{"compound": "Al (aluminum)", "space_group": "No. 223", "experiment": "Al (phase not stated): band gap 0 eV (a metal, no gap)", "method": "DFT-HSE06", "calculated bandgap energy [eV]": 0.0}
{"compound": "ordered Cd0.2Mg0.6Zn0.2S0.2Te0.8", "space_group": "No. 8", "method": "DFT (LDA)", "mh* (harmonic average over directions) [m_0]": 0.473}
{"compound": "In4Ga3P3As4", "space_group": "No. 160", "system": "-3% uniaxial strain along [0001]", "method": "DFT-r2SCAN", "length of lattice vector a [angstrom]": 4.152, "lattice constant c [angstrom]": 68.83, "theoretical density [g/cm3]": 5.144, "mean nearest-neighbor separation [angstrom]": 2.460, "smallest first-neighbour distance of arsenic [angstrom]": 2.410, "distance from arsenic to the furthest atom in its first coordination sphere [angstrom]": 2.605}
{"compound": "MgZnBe2Se4", "space_group": "I-4", "method": "r2SCAN+D3(BJ)-ATM", "mh* (harmonic average over directions) [m_0]": 0.523, "Γ-point frequency of the computational cell's topmost phonon branch [cm^-1]": 513.0, "energy relative to the composition-weighted average of MgBeSe2 and ZnBeSe2 in their I-42d forms [meV/atom]": 6.322}
{"compound": "molybdenum bromide (MoBr6)", "space_group": "No. 162", "system": "at 3 GPa", "method": "PBEsol+DMFT", "largest local d moment surviving at long times in the paramagnet [μB]": 0.107, "largest instantaneous d-shell magnetic moment [μB]": 1.778}
{"compound": "PbTiO3", "space_group": "Imma", "method": "PET-MAD-S 1.6 (machine-learned potential)", "Γ-point frequency of the computational cell's topmost phonon branch [cm^-1]": 776.5}
{"compound": "Rb2TaSBr5", "space_group": "No. 107", "method": "DFT-PBEsol", "remark": "doubtful", "mh* (harmonic average over directions) [m_0]": 1.210}
{"compound": "half-Heusler LiInGe", "space_group": "F-43m", "method": "DFT-r2SCAN", "formation enthalpy [eV/atom]": -0.3}
{"compound": "hafnium zirconium nitride (HfZr5N6)", "space_group": "No. 123", "method": "DFT-r2SCAN", "remark": "doubtful: differences from other cells or methods may come from unequal k-meshes, smearings or other settings", "room-temperature resistivity [uOhm cm]": 17}
{"compound": "L12-ordered Au3Cu", "method": "WC", "mean Fermi speed [10⁵ m/s]": 8.270}
{"compound": "In3GaN4", "space_group": "P-4m2", "method": "DFT-r2SCAN", "length of lattice vector a [angstrom]": 3.439, "lattice constant c [angstrom]": 9.815, "theoretical density [g/cm3]": 6.727, "mean nearest-neighbor separation [angstrom]": 2.094}
{"compound": "MgCdS2", "space_group": "Pc", "method": "DFT-PBEsol", "Γ-point frequency of the computational cell's topmost phonon branch [cm^-1]": 366.6}
{"compound": "LiNCO", "space_group": "No. 63", "method": "evGW0@PBEsol", "calculated bandgap energy [eV]": 7.8}
{"compound": "Cs2Ga2As2O", "space_group": "C2/m", "method": "SevenNet-l3i5 (machine-learned potential)", "bulk modulus K [GPa]": 19}
{"compound": "AlPbO3", "space_group": "P-31m", "method": "MS-PBEl", "atomic volume [A^3/atom]": 15}
{"compound": "Sn2Pb3S2Te3", "space_group": "No. 8", "method": "DFT-r2SCAN", "atomic volume [A^3/atom]": 31}
{"compound": "Cu3Au-type MnPt3", "system": "+2% biaxial strain in the (111) plane", "experiment": "unstrained MnPt3 (Pm-3m): saturation moment per atom 1.01 μB", "method": "PBEsol+SOC", "magnetization M [μB/atom]": 1.0}
{"compound": "rubidium silver gallium fluoride (RbAgGaF5)", "space_group": "No. 47", "method": "r2SCAN+D4", "remark": "without LO-TO splitting", "top zone-centre optical mode [cm^-1]": 567}
{"compound": "Ag-Au-Cu compound AgAu2Cu5", "space_group": "No. 65", "method": "DFT-HSE06", "calculated bandgap energy [eV]": 0.0}
{"compound": "MoNiAl2", "space_group": "Fm-3m", "method": "BEEF-vdW", "atomic volume [A^3/atom]": 14}
{"compound": "Cd3Sc3P3SeS2", "space_group": "No. 8", "method": "PET-OMat-S (machine-learned potential)", "formation enthalpy [eV/atom]": -0.8}
{"compound": "W-Mn-Cr compound W2MnCr3", "space_group": "No. 38", "method": "AM05", "remark": "doubtful: it includes the strain energy of another functional's geometry", "formation enthalpy [eV/atom]": 0.1}
{"compound": "TaNbGe", "space_group": "Fmmm", "system": "-1% uniaxial strain along [001]", "method": "SevenNet-0 (machine-learned potential)", "strain energy [meV/atom]": 0.528, "uniaxial stress σ (positive in tension) [GPa]": -1.000}
{"compound": "Nb-Rh compound Nb3Rh", "space_group": "No. 225", "method": "DFT-r2SCAN", "length of lattice vector a [angstrom]": 6.442, "theoretical density [g/cm3]": 9.481, "mean nearest-neighbor separation [angstrom]": 2.790}